DFT results

Within HSE06+D3, At3Cr in No. 148 is found to have a site magnetic moment (max.) of 3.31 μB, a μ0M of 0.25 T and a magnetic energy difference ΔE = E_other − EFM (lowest-energy other order) of 7 meV per magnetic atom.

Within r²SCAN+U, CsF6K2Mo in No. 216 is found to have a site magnetic moment (max.) of 1.74 μB, a μ0M of 0.18 T and a magnetic energy difference ΔE = E_other − EFM (lowest-energy other order) of 0.0 meV per magnetic atom.

Within DFT-PBE, F6IrRb2 in No. 164 is found to have a site magnetic moment (max.) of 0.49 μB, a μ0M of 0.07 T, an absolute spin polarisation at the Fermi level of 100 % and a magnetic energy difference ΔE = E_other − EFM (lowest-energy other order) of 2 meV per magnetic atom.

Within DFT (r2SCAN), CuMnZn in No. 107 is found to have a site magnetic moment (max.) of 3.83 μB, a μ0M of 0.00 T, an absolute spin polarisation at the Fermi level of 0.0 % and a magnetic energy difference ΔE = E_other − EFM (lowest-energy other order) of -19 meV per magnetic atom.

Within DFT (r2SCAN), Ba2EuO6W in No. 225 is found to have a site magnetic moment (max.) of 6.39 μB, a μ0M of 0.52 T and a magnetic energy difference ΔE = E_other − EFM (lowest-energy other order) of 16 meV per magnetic atom.

F2V in No. 136 was studied in DFT (r2SCAN), where its site magnetic moment (max.) equals 2.26 μB, its μ0M equals 0.00 T and its magnetic energy difference ΔE = E_other − EFM (lowest-energy other order) equals -8 meV per magnetic atom.

Within DFT (r2SCAN), ordered VI0.5Br1.5 in No. 7 is found to have a site magnetic moment (max.) of 2.59 μB, a μ0M of 0.44 T and a magnetic energy difference ΔE = E_other − EFM (lowest-energy other order) of 4.7 meV per magnetic atom.

Mn2SeS in R-3m was studied in r²SCAN+rVV10, where its site magnetic moment (max.) equals 4.29 μB, its μ0M equals 0.00 T and its magnetic energy difference ΔE = E_other − EFM (lowest-energy other order) equals -116 meV per magnetic atom.

Co3Ge2Sc3Si in No. 189 was studied in DFT (r2SCAN), where its site magnetic moment (max.) equals 1.41 μB and its absolute spin polarisation at the Fermi level equals 20 %.

FeMnSe2 in No. 137 was studied in r²SCAN+rVV10 (remark: the magnetic order is undecided), where its site magnetic moment (max.) equals 3.95 μB, its μ0M equals 0.00 T and its magnetic energy difference ΔE = E_other − EFM (lowest-energy other order) equals -350 meV per magnetic atom.

CsF6Mn2 in No. 227 was studied in r²SCAN+U, where its site magnetic moment (max.) equals 3.87 μB, its μ0M equals 0.71 T, its absolute spin polarisation at the Fermi level equals 100 % and its magnetic energy difference ΔE = E_other − EFM (lowest-energy other order) equals 18 meV per magnetic atom.

As3Mn2Na2O11 in No. 1 was studied in r²SCAN+U, where its site magnetic moment (max.) equals 4.01 μB, its μ0M equals 0.00 T and its magnetic energy difference ΔE = E_other − EFM (lowest-energy other order) equals -2 meV per magnetic atom.

Within r²SCAN+U, CrO6OsSr2 in No. 51 is found to have a site magnetic moment (max.) of 2.29 μB, a μ0M of 0.00 T and a magnetic energy difference ΔE = E_other − EFM (lowest-energy other order) of -227 meV per magnetic atom. In the lab, CrO6OsSr2 (R-3) shows an ordered moment of 2.03 μB (for Cr, give or take 0.3, at 2 K, by neutron diffraction, on a powder). In the lab, CrO6OsSr2 (R-3) shows a saturation moment per atom of 0.022 μB (polycrystal, 4.5 K, vibrating-sample magnetometry up to 35 T).

Within DFT (r2SCAN), Nb9Ti4 in No. 87 (remark: the magnetic order is undecided) is found to have a site magnetic moment (max.) of 0.43 μB, a μ0M of 0.13 T, an absolute spin polarisation at the Fermi level of 9 % and a magnetic energy difference ΔE = E_other − EFM (lowest-energy other order) of -0.2 meV per magnetic atom.

Li8MnO6 in No. 148 was studied in DFT (r2SCAN), where its site magnetic moment (max.) equals 2.57 μB, its μ0M equals 0.00 T and its magnetic energy difference ΔE = E_other − EFM (lowest-energy other order) equals -1 meV per magnetic atom.

Within r²SCAN+U+rVV10, MnI2 in Pnnm is found to have a site magnetic moment (max.) of 4.60 μB, a μ0M of 0.00 T and a magnetic energy difference ΔE = E_other − EFM (lowest-energy other order) of -24 meV per magnetic atom. When MnI2 (hexagonal, P-3m1) is measured, the ordered moment is 4.6 μB (for Mn, neutron diffraction).